Ti2Sn2S7Se [P3m1], in the Hf2Sn2S7Se lattice | vdW-DF3-opt2 | computed band-gap energy: 0.34 eV
PbHg3Te4 [P-43m] | GGA-PBEsol | density: 7.316 g/cc | avg. NN distance rNN: 2.872 Å | unit-cell edge length a: 6.690 Å | mean distance between the lead site and the 4 closest atoms: 3.072 Å
RuBi2 [C2/m] | DFT-LDA | cell volume per atom: 24.2 Å³ per atom
ZrSn2PtSe8 [P2/m] | DFT-LDA (remark: doubtful: it includes the strain energy of another functional's geometry) | formation energy per atom: -0.54 eV per atom
AgInSb [R3m] | r²SCAN+rVV10 | mean density of states in a window of roughly ±0.2 eV centred on EF: 0.367 states/eV per atom | Fermi velocity averaged over the Fermi surface: 11.05 10⁵ m/s
Hf2O [P-3m1] | PET-OMAD-S (machine-learned potential) | Hill-averaged shear modulus GH: 88.43 GPa | isotropic Young's modulus in the Voigt–Reuss–Hill (VRH) scheme: 225.3 GPa | single-crystal elastic constant C11: 283.2 GPa | single-crystal elastic constant C12: 92.04 GPa | single-crystal elastic constant C13: 118.9 GPa | single-crystal elastic constant C33: 267.2 GPa
rhombohedral potassium niobate [R3m], -2% equibiaxial strain in (10-10) | GW (G₀W₀@LDA) | computed Eg (direct): 4.031 eV
Cd3Mg2Te5 [R3m], +2.4% equibiaxial strain in (0001) | r²SCAN | orientationally averaged effective hole mass (harmonic average): 0.351 mₑ | E_strained − E_unstrained: 8.290 meV atom⁻¹ | mean biaxial stress (tension positive): 1.627 GPa
Cu2SiSe3 [Cc] | GGA-PBEsol | computed band-gap energy: 0.31 eV
NbZrB2 [Amm2] | PBEsol+DMFT (remark: doubtful: differences from other cells or methods may come from unequal k-meshes, smearings or other settings) | QP mass enhancement: 1.050
CaCrF5 [Immm] | r²SCAN | formation energy per atom: -3.56 eV per atom
tungsten mononitride [I4_1md] | r²SCAN+SOC | cell volume per atom: 10.2 Å³ per atom [experiment: WN (P-6m2): volume = 10.23 Å³/atom (diffraction)]
VNiSi [P-62m] | AM05 (remark: not the ground state; doubtful) | formation energy per atom: -0.63 eV per atom
NiAgB2F8 [P-3m1] | r²SCAN (remark: doubtful: the average over energy may be far from the value at the Fermi level itself, and can even change the other way) | mean density of states in a window of roughly ±0.4 eV centred on EF: 0.301 states/eV per atom
InGa5B2P8 [R3m] | PET-OMat-S (machine-learned potential) | cell volume per atom: 19.1 Å³ per atom
Zn2LaBiO6 [R-3] | GGA-PBEsol | conduction-band effective mass: 0.46 mₑ
Ga2Si2S7 [C2/m] | r²SCAN | cell volume per atom: 21.7 Å³ per atom
CrFCl2 [Immm], +2% equibiaxial strain in (001) | vdW-DF-C09 | cell volume per atom: 17.8 Å³ per atom
Na2LiAsSe4 [I-4] | TASK | energy at which optical absorption first reaches 10 per micrometre: 2.986 eV | reflectivity at 589 nm: 15.52 % | refractive index at a wavelength of 589 nm: 2.300 | extinction coefficient κ (λ = 589 nm): 0.018 | refractive index at a wavelength of 193 nm: 1.885 | extinction coefficient κ (λ = 193 nm): 1.442
In4Al2Sb3As3 [P-4m2], +2.4% equibiaxial strain in (001) | HSE (remark: doubtful) | refractive index at a wavelength of 589 nm: 3.906 | extinction coefficient κ (λ = 589 nm): 0.905
Al4InGaP4As2 [Cm], +4.5% uniaxial deformation along [001], cell otherwise fixed | r²SCAN | conduction-band effective mass: 0.35 mₑ
L10 CoPt, -2.25% equibiaxial strain in (001) | HSE | magnetization M: 1.23 μB/atom [experiment: unstrained CoPt (P4/mmm): net moment = 1.2 μB/atom]
Mg2Hf2SnO8 [C2/m] | GW (G₀W₀@r²SCAN) | computed band-gap energy: 5.90 eV
WMo5Al2 [P-4m2] | r²SCAN+D3(BJ) | mean density of states in a window of roughly ±0.2 eV centred on EF: 0.439 states/eV per atom
BaAl2Hf2O8 [P-3] | LAK | conduction-band effective mass: 0.50 mₑ
UHg2 [P6/mmm] | HSE | formation energy per atom: -0.28 eV per atom [experiment: formation enthalpy = -3.9 kcal/mol]
LaScAl2O6 [P4/mmm], at 9 GPa | r²SCAN+rVV10 | conduction-band effective mass: 0.77 mₑ
Mn4ZnGaC2 [P-6m2] | BEEF-vdW | cell volume per atom: 11.3 Å³ per atom
LiScTe2 [Pnnm] | r²SCAN+D3(BJ) | relative energy E_rel (reference: P-3m1 ordering): 37.40 meV atom⁻¹
HfZrMn3Ge4 [Fmm2] | BEEF-vdW (remark: doubtful: it includes the strain energy of another functional's geometry) | formation energy per atom: -0.37 eV per atom
MgNb2Pt9 [P4/mmm] | HISS | computed band-gap energy: 0.00 eV
C8H4As2 [P2_1/c] | GAM | computed band-gap energy: 1.05 eV